DFT results

CoHfNiSi2 [I-4m2], -1% [110] uniaxial strain; PBEsol; unit-cell parameter a: 3.668 Å; unit-cell edge length c: 9.685 Å; D_calc: 8.978 g/cm³; nearest-neighbor distance averaged over all atoms: 2.352 Å; smallest first-neighbour distance of hafnium: 2.825 Å; maximum first-shell Hf–neighbour separation r_max: 3.038 Å
Mo2P4TaW [Pmm2], +1.6% (001) biaxial strain; r2SCAN; unit-cell parameter a: 3.262 Å; b-axis length: 3.306 Å; unit-cell edge length c: 11.18 Å; D_calc: 9.372 g/cm³; nearest-neighbor distance averaged over all atoms: 2.483 Å; smallest first-neighbour distance of molybdenum: 2.470 Å
In3GaAsSb3 [Pmm2]; PBEsol; unit-cell parameter a: 4.463 Å; b-axis length: 4.469 Å; unit-cell edge length c: 12.63 Å; D_calc: 5.634 g/cm³; nearest-neighbor distance averaged over all atoms: 2.707 Å; smallest first-neighbour distance of antimony: 2.672 Å
AgCoRu2 [Pmmm]; PBE; unit-cell parameter a: 2.654 Å; D_calc: 10.82 g/cm³; nearest-neighbor distance averaged over all atoms: 2.528 Å
Cd3Se5Zn2 [R3m]; r2SCAN; unit-cell parameter a: 4.193 Å; unit-cell edge length c: 51.95 Å; D_calc: 5.435 g/cm³; nearest-neighbor distance averaged over all atoms: 2.545 Å; smallest first-neighbour distance of selenium: 2.446 Å; maximum first-shell Se–neighbour separation r_max: 2.649 Å
C2TeZn5 [P-62m], -3% (0001) biaxial strain; PBE; unit-cell parameter a: 6.193 Å; unit-cell edge length c: 3.904 Å; D_calc: 6.127 g/cm³; nearest-neighbor distance averaged over all atoms: 2.099 Å; smallest first-neighbour distance of zinc: 1.952 Å; maximum first-shell Zn–neighbour separation r_max: 2.027 Å
HfN4Nb2Ti [Pmm2]; r2SCAN; unit-cell parameter a: 3.008 Å; b-axis length: 5.422 Å; unit-cell edge length c: 5.196 Å; D_calc: 9.173 g/cm³; nearest-neighbor distance averaged over all atoms: 2.184 Å
rock salt vanadium carbide, at 20 gigapascals; PBEsol; unit-cell parameter a: 4.042 Å; D_calc: 6.333 g/cm³; nearest-neighbor distance averaged over all atoms: 2.021 Å; smallest first-neighbour distance of carbon: 2.021 Å; maximum first-shell C–neighbour separation r_max: 2.021 Å; relative volume change: -5.302 % [experimental value: VC (Fm-3m) at ambient pressure: a = 4.163 Å; VC (cubic, Fm-3m) at ambient pressure: density 5.71 g/cm³ (theoretical (fully dense))]
Cd3ZnSSe3 [Pm], +0.8% biaxial strain in the (001) plane; PBE; unit-cell parameter a: 7.025 Å; b-axis length: 4.284 Å; unit-cell edge length c: 7.299 Å; D_calc: 5.077 g/cm³; nearest-neighbor distance averaged over all atoms: 2.540 Å; smallest first-neighbour distance of zinc: 2.377 Å
epsilon-indium monoselenide, -3% (0001) biaxial strain; PBE+D3(BJ); unit-cell parameter a: 3.904 Å; unit-cell edge length c: 16.91 Å; D_calc: 5.766 g/cm³; nearest-neighbor distance averaged over all atoms: 2.629 Å; smallest first-neighbour distance of selenium: 2.629 Å; maximum first-shell Se–neighbour separation r_max: 2.629 Å [experimental value: unstrained InSe (P-6m2): a = 4.005, c = 16.64 Å (X-ray diffraction); unstrained InSe (rhombohedral, R3m): density 5.59 g/cm³]
Ba3CoIrO6 [C2/c]; PBE+U; unit-cell parameter a: 9.637 Å; b-axis length: 10.13 Å; unit-cell edge length c: 7.074 Å; lattice angle β of the conventional cell: 93.60 °
ice VIII (H2O) [I41/amd], +1% biaxial strain in the (001) plane; PBE+D3(BJ); unit-cell parameter a: 4.747 Å; unit-cell edge length c: 6.741 Å; D_calc: 1.575 g/cm³; nearest-neighbor distance averaged over all atoms: 0.990 Å; out-of-plane strain ε⊥ for the (001) orientation: -0.387 % [experimental value: unstrained H2O (ice VIII, I41/amd): a = 4.8, c = 6.99 Å (110 K), density 1.5 g/cm³ (110 K)]